We ran GGA-PBE on hexagonal Sc2In [P63/mmc, No. 194] and found that its V/N is 23.1 Å^3/atom.
When orthorhombic MoCr2Ge6 (0 0 1) [C222, No. 21] (20.0 Å thick) is calculated with GGA-PBE (remark: doubtful), the average nearest-neighbour interatomic distance is 2.534 Å, the slab thickness between the outermost nuclei is 18.15 Å and the smallest interatomic separation is 2.393 Å.
When monoclinic In4GaP3As2 [Cm, No. 8] is calculated with MACE-MPA-0 (machine-learned potential), the V/N is 26.8 Å^3/atom.
When rhombohedral Pb4SnTe5 (11-20) [R-3m, No. 166] (4.5 Å thick) is calculated with GGA-PBEsol, the electron affinity (EA) is 3.71 eV.
When rhombohedral BiSb (11-20) [R3m, No. 160] (13.3 Å thick) is calculated with GGA-PBE, the electron affinity (EA) is 4.07 eV.
When tetragonal GeO2 [P43212, No. 96] is calculated with vdW-DF-cx, the calculated E_gap is 2.90 eV. In the lab, GeO2 (rutile, P42/mnm) shows a band gap of 4.68 eV.
We ran GGA-PBEsol on a neutral vacant P site in orthorhombic BP [Imm2, No. 44] (-1.2% biaxial (110) strain, 32-atom supercell, P-rich conditions) and found that its E_f is 5.86 eV.
We ran PBEsol+D3(BJ) on tetragonal Cd4TeSe2S [P-42m, No. 111] and found that its bulk modulus B_0 is 56 GPa.
When the (100) surface of Zn5S2Se2Te [Imm2] (4.0 Å film) is calculated with optB88-vdW, the electron affinity (EA) is 3.55 eV.
We ran GGA-PBEsol on the (11-20) surface of GaAlNAs [P3m1] (7.1 Å film) and found that its electron affinity (EA) is 4.49 eV.
When the (001) surface of MgO [Fm-3m] (8.5 Å film) is calculated with PBE+D3, the IP is 5.25 eV. In the lab, MgO (Fm-3m) shows an ionisation energy of 9.1 eV (UPS).
We ran AM05 on Cs2SnClI5 [I4mm] and found that its calculated E_gap is 0.53 eV.
When an ultrathin sheet of hexagonal PbBr2 [P63mc, No. 186] (1 ML) is calculated with HSE06@PBE, the electron affinity (EA) is 3.96 eV.
We ran HSE06@PBE on the (0 0 1) facet of baddeleyite (ZrO2) (10.4 Å thick) and found that its electron affinity (EA) is 2.81 eV. In experiments on ZrO2 (phase not stated), the electron affinity is 2.5 eV.
When trigonal PbSbAsO6 (11-20) [P312, No. 149] (7.8 Å thick) is calculated with HSE06@PBE, the IP is 8.38 eV.
We ran GGA-PBE on monoclinic PbSnS2 (1 0 0) [C2/m, No. 12] (8.2 Å thick) and found that its IP is 4.60 eV.
When O incorporated on the N sublattice in orthorhombic InN [Cmc21, No. 36] (-2.25% biaxial strain in the (11-20) plane, 1/16 doping) is calculated with PBE+D3, the calculated gap between the highest occupied and lowest unoccupied levels is 0.000 eV.
When tetragonal ordered Hf0.5Ti0.5O2 [P-421m, No. 113] is calculated with GGA-PBE, the calculated min. direct gap is 2.409 eV.
We ran MACE-MPA-0 (machine-learned potential) on D03 Fe3Si and found that its V/N is 11.2 Å^3/atom. Experimentally, Fe3Si (Fm-3m) has a volume of 11.24 Å³/atom (diffraction).
When monoclinic HfSn3O8 [P2/m, No. 10] is calculated with GGA-PBEsol, the calculated largest E_g near the Fermi energy is 1.034 eV and the calculated gap between the highest occupied and lowest unoccupied levels is 1.034 eV.
When neutral interstitial Si in HP3-SiS2 (30-atom supercell, Si-rich conditions) is calculated with PET-OMAD-S (machine-learned potential), the E_f is 2.94 eV.
We ran LDA on the (100) surface of gamma-TiCu [P4/nmm] (6.3 Å film) and found that its density of states N(E) averaged over approximately E_F ± 0.2 eV is 1.011 states/eV per atom.
We ran PBE0+D4 on a neutral vacant O site (site 2 of 8) in monoclinic ordered Mg0.5Zn0.5O [Cm, No. 8] (periodic cell with 32 atoms) and found that its calculated largest E_g near the Fermi energy is 2.958 eV and its calculated gap between the highest occupied and lowest unoccupied levels is 2.958 eV. As measured, Mg0.5Zn0.5O (alloy, P63mc) has a band gap of 4.5 eV (film).
When the (111) surface of L12 MnNi3 [Pm-3m] (4.0 Å film) is calculated with LDA, the vacuum work function is 4.85 eV.